Crystal; Symmetry; System; Theory; Remark; Result; lab value
Hf₂CN; R3̄m; -; DFT (LDA); -; N(E) within ~0.4 eV of EF 0.220 states/eV per atom; -
rutile HfO2; P42/mnm; (001) surface, 6.4 Å film; HSE06@PBE; -; theoretical Eg (direct) 5.834 eV; bulk HfO2 (monoclinic, P21/c): smallest direct gap = 5.61 eV (powder, 300 K, diffuse reflectance)
MnZnOS (112̄0); P3m1; 5.5 Å film; DFT-PBE; -; largest local spin magnetic moment μ_spin 4.280 μ_B; -
3R-WS2; R3m; sheet, 1 layer; PBE+D3(BJ); -; orientationally averaged effective hole mass (harmonic average) 0.419 mₑ; -
zirconia; P4₂/nmc; Sc_Zr, 1 in 8; DFT-PBE; doubtful; "net spin magnetic moment per cell 0.310 μ_B; largest local spin magnetic moment μ_spin 0.024 μ_B"; -
V₂MnFe (110); P4/mmm; 4.0 Å film; BLYP; doubtful; magnetization M 0.1 μB per atom; -
iron chromium sulfide; I4₁/amd; Co_Cr, 1 in 8; PET-OMat-S (machine-learned potential); -; substitution energy E_sub 0.8 eV; -
calcite CaCO3; R-3c; -; DFT (LDA); -; ΔHf -2.6 eV/atom; formation enthalpy = -1206.9 kJ/mol (298 K)
BiSb₃Se₃Te₃; Cm; -; PET-OMAD-S+D3(BJ) (machine-learned potential); -; "G_VRH 22.89 GPa; Young's modulus E in the Hill approximation 59.12 GPa; polycrystalline Poisson's ratio ν (Hill average) 0.291"; -
chalcopyrite magnesium germanium phosphide; -; neutral V_Ge, 32-atom cell, from the pure elements; DFT-PBE; -; formation energy 2.8 eV; -
Zn6S5Se; P-4m2; -; DFT-PBEsol; -; volume 20 Å^3/atom; -
Al₆C₃N₂; R3̄m; Cl_N, 1 in 6; SevenNet-l3i5 (machine-learned potential); -; substitution energy E_sub 1.9 eV; -
cubic aluminum arsenide (110); -; 22.3 Å film; DFT-PBEsol; -; ionisation energy 5.3 eV; AlAs (F-43m): ionisation energy = 6 eV
tetragonal yttrium oxyfluoride (100); -; 9.5 Å film; DFT (LDA); -; conduction band minimum below the vacuum level 1.5 eV; -
ordered Cd₀.₅Hg₀.₅Te (112̄0); P3m1; 9.2 Å film; DFT-HSE06; -; ionisation energy 5.7 eV; -
InGa₂Al₃N₆; P3m1; neutral V_Al (site 3 of 3), 36-atom cell; DFT-PBEsol; -; "average displacement of first-nearest-neighbor atoms away from the defect site 0.299 Å; maximum change in position of a host atom 0.323 Å"; -
ordered Sn₀.₂₅Si₀.₇₅S₂; C2; -; DFT-PBE; -; volume 25 Å^3/atom; -
Na₃PN₂O₆ (010); Imm2; 15.7 Å film; revPBE; -; ionisation energy 4.9 eV; -
zirconium nitride (101̄0); P6₃/mmc; 5.5 Å film; DFT-PBEsol; -; E_vac − EF 3.5 eV; ZrN (Fm-3m): work function = 3.9 eV
Nb₂Mo₃ (100); C2/m; 6.5 Å film; SevenNet-0 (machine-learned potential); -; surface energy per unit area 2.9 J m⁻²; -
Ba2CaPbNb4O12; Fmmm; neutral Nb vacancy, 40-atom cell, from the pure elements; DFT-r2SCAN; -; formation energy 0.9 eV; -
ordered Ga₀.₂Al₀.₈P; Cm; As_P (site 3 of 5), 1 in 15; DFT-PBEsol; -; "unit cell dimension a 6.711 Å; lattice constant b 3.875 Å; length of lattice vector c 15.96 Å; doped-site bond distance d_avg, averaged over the 4 nearest neighbours 2.432 Å; ΔV/V (per-atom volumes) 0.760 %"; -
ordered Hf₀.₅Zr₀.₅O₂; Pmn2₁; neutral Hf_Zr, 24-atom cell, from the pure elements; DFT-r2SCAN; doubtful; formation energy -0.5 eV; -
BeCdSn2P4; I-4; (100) surface, 14.2 Å film; PBE+D3; -; ionisation energy 4.6 eV; -